Calculated properties

orthorhombic antimony(III) selenide by r2SCAN+rVV10 → mean atomic volume 27.8 A^3/atom; vs measured: volume = 26.92 Å³/atom (diffraction)
Ca₂PdSi (R3m, No. 160) by r2SCAN+rVV10 → mean atomic volume 28.5 A^3/atom
Cu3V1.5As0.5O8 (P-1), random alloy by DFT (r2SCAN) → mean atomic volume 11.9 A^3/atom
Ti₂.₂₅Ta₀.₇₅AlC₂ (P6₃/mmc, No. 194), random-alloy phase by DFT (r2SCAN) → mean atomic volume 12.8 A^3/atom
yttrium cyanamide (C2/m, No. 12) by DFT (r2SCAN) → mean atomic volume 12.8 A^3/atom
HfSiSe₀.₇₅S₀.₂₅ (P4/nmm, No. 129), random-alloy phase by r2SCAN+rVV10 → mean atomic volume 17.6 A^3/atom
SrZr₀.₈₇₅Sn₀.₁₂₅O₃ (Pnma, No. 62), random-alloy phase by DFT (r2SCAN) → mean atomic volume 13.8 A^3/atom
Hf0.75Cr0.25N (Fm-3m), random alloy by DFT (r2SCAN) → mean atomic volume 11.1 A^3/atom